Computed values

| Crystal | Symmetry | Case | Functional | Remark | Result | expt. |
|---|---|---|---|---|---|---|
| MgNi2P | Pnma | +0.5% uniaxial strain along [001] | DFT-r2SCAN | - | calculated VBM–CBM gap 0.00 eV | - |
| In2GaAlS6 | Cm, monoclinic | (010) in-plane biaxial strain of +3% | DFT-PBEsol | - | calculated smallest valence-to-conduction band gap at the same k-point 1.426 eV | - |
| Sn2GeTe6 | - | free-standing 2D crystal | DFT-PBEsol | - | work function φ 5.15 eV | - |
| vanadium(III) oxychloride (VOCl) | - | free-standing 2D crystal, under an in-plane biaxial strain of +2.4% | DFT (LDA) | - | density of electronic states g(E) within roughly 0.2 eV on either side of the Fermi level 0.838 states/eV per atom; spin polarization around the Fermi energy 92.50 %; largest atomic spin magnetic moment 1.478 μ_B | - |
| Au2AgSn | Amm2, orthorhombic | - | r2SCAN+D3(BJ) | - | formation energy -0.04 eV atom⁻¹ | - |
| hexagonal GeSb4Te7 | P-3m1 | +2% biaxial strain in the (0001) plane | rVV10 | - | lattice constant a 4.465 Å; c-axis lattice parameter 23.43 Å; mass per unit volume 5.962 g cm⁻³; mean nearest-neighbour distance 3.096 Å; minimum distance from Sb to its nearest neighbors 3.078 Å; longest center-to-vertex distance in the Sb coordination polyhedron 3.267 Å | unstrained GeSb4Te7 (P-3m1): a = 4.27, c = 23.84 Å (powder, X-ray diffraction); unstrained GeSb4Te7 (trigonal, P-3m1): density 6.503 g/cm³ (calculated from lattice parameters) |
| molybdenum monoboride (MoB) | I41/amd, tetragonal | (100) in-plane biaxial strain of +2% | DFT-PBEsol | - | density of electronic states g(E) within roughly 0.2 eV on either side of the Fermi level 0.352 states/eV per atom; E_strained − E_unstrained 15.72 meV atom⁻¹; average in-plane stress (tensile positive) 12.06 GPa | - |
| cobalt (Co) | Fm-3m, cubic | - | WC | - | density of electronic states g(E) within roughly 0.2 eV on either side of the Fermi level 1.149 states/eV per atom; Fermi-surface average of vF 3.737 10⁵ m/s; spin polarization around the Fermi energy -73.11 %; arithmetic mean of the Voigt and Reuss shear moduli 113.5 GPa; E_Hill 294.0 GPa; elastic stiffness coefficient c11 328.2 GPa | Young's modulus 199.7 GPa (β (fcc), 298 K), C11 225 GPa (298 K); Co (P63/mmc): shear modulus 76.3 GPa |
| GaAl5N6 | Pm, monoclinic | - | PET-OMAD-S (machine-learned potential) | without LO-TO splitting | highest optical phonon frequency at Γ 771 cm-1 | - |
| disilicon dinitride oxide (Si2N2O) | Cmc21, orthorhombic | uniaxially strained by +2% along [100] | DFT (LDA) | - | E_strained − E_unstrained 3.932 meV atom⁻¹; tension-positive uniaxial stress 5.535 GPa | - |
| Ru3Ni | Pmmm, orthorhombic | (001) in-plane biaxial strain of +2% | MACE-MPA-0 (machine-learned potential) | - | E_strained − E_unstrained 17.36 meV atom⁻¹; average in-plane stress (tensile positive) 10.19 GPa | - |
| Mg2PCl | R3m, rhombohedral | - | GW (G0W0@PBEsol) | - | calculated smallest valence-to-conduction band gap at the same k-point 1.161 eV | - |
| cubic strontium hafnate | - | - | DFT-PBEsol | doubtful | mean nearest-neighbour distance 2.218 Å | - |
| Al3Ti2 | R-3m, rhombohedral | - | DFT-r2SCAN | - | atomic volume 16.7 Å^3/atom | - |
| LaAl2Zn2 | P-3m1, trigonal | - | PBE+D3(BJ) | - | density of electronic states g(E) within roughly 0.2 eV on either side of the Fermi level 0.743 states/eV per atom | - |
| hafnium diselenide (HfSe2) | Fm-3m, cubic | - | LAK | doubtful: it includes the strain energy of another functional's geometry | energy relative to the P21/c phase 291.5 meV atom⁻¹ | - |
| KVSiO4 | P63, hexagonal | - | PBE+U | - | lattice constant a 5.381 Å; c-axis lattice parameter 9.261 Å | - |
| SrZrTe6 | - | sheet, +3.6% biaxial strain in its plane | DFT-PBEsol | doubtful | work function φ 4.68 eV | - |
| InAl3Sb4 | R3m, rhombohedral | - | PET-OMAD-S (machine-learned potential) | - | atomic volume 30.4 Å^3/atom | - |
| Pb3GeSn2 | P3m1, trigonal | - | DFT-r2SCAN | - | lattice constant a 4.654 Å; c-axis lattice parameter 11.62 Å; mass per unit volume 7.095 g cm⁻³; mean nearest-neighbour distance 2.812 Å; minimum distance from Sn to its nearest neighbors 2.666 Å; longest center-to-vertex distance in the Sn coordination polyhedron 2.916 Å | - |
| LiHO | Pmc21, orthorhombic | - | PBE+D3(BJ) | doubtful | harmonic average of the effective mass of holes over crystal directions 2.276 mₑ | - |
| CoPtGeSi | Pm, monoclinic | - | WC | doubtful: it includes the strain energy of another functional's geometry | formation energy -0.47 eV atom⁻¹ | - |
| HfTa2NbC4 | Cmmm, orthorhombic | uniaxially strained by +3% along [100] | DFT (LDA) | - | density of electronic states g(E) within roughly 0.2 eV on either side of the Fermi level 0.308 states/eV per atom | - |
| ZrSn3O8 | P-4m2, tetragonal | - | DFT-PBE | - | atomic volume 14.4 Å^3/atom | - |
| HfNbTi2Si4 | Pmm2 | at 6 GPa | TPSS | - | density of electronic states g(E) within roughly 0.2 eV on either side of the Fermi level 0.557 states/eV per atom | - |
| RuIrNi2Al4 | R-3m | - | DFT (LDA) | - | calculated VBM–CBM gap 0.00 eV | - |
| AuNiSn2 | P-31m | - | DFT-PBE | - | lowest Γ-point phonon frequency excluding acoustic modes (imaginary reported as negative) 45.03 cm-1 | - |
| K4ZnP2 | R-3m, rhombohedral | - | HSE06@PBE | - | calculated VBM–CBM gap 1.55 eV | - |
| zincblende SiGe | - | (001) in-plane biaxial strain of +1.5% | DFT-PBEsol | without LO-TO splitting | highest optical phonon frequency at Γ 400 cm-1 | Si0.5Ge0.5 (diamond-type random alloy, Fd-3m): highest zone-centre phonon 490 cm⁻¹ (film, 300 K, Raman scattering) |
| TiPdPt2Si3Ge | Pm, monoclinic | uniaxially strained by -2.25% along [001] | BLYP | - | density of electronic states g(E) within roughly 0.2 eV on either side of the Fermi level 0.504 states/eV per atom | - |
| Pt2Al3 | P-3m1 | at 15 GPa | MACE-MPA-0 (machine-learned potential) | - | atomic volume 15.0 Å^3/atom | - |
| Ag6SiMoO8 | R3, rhombohedral | (10-10) in-plane biaxial strain of +1.5% | DFT-PBE | - | electron effective mass 0.57 mₑ | - |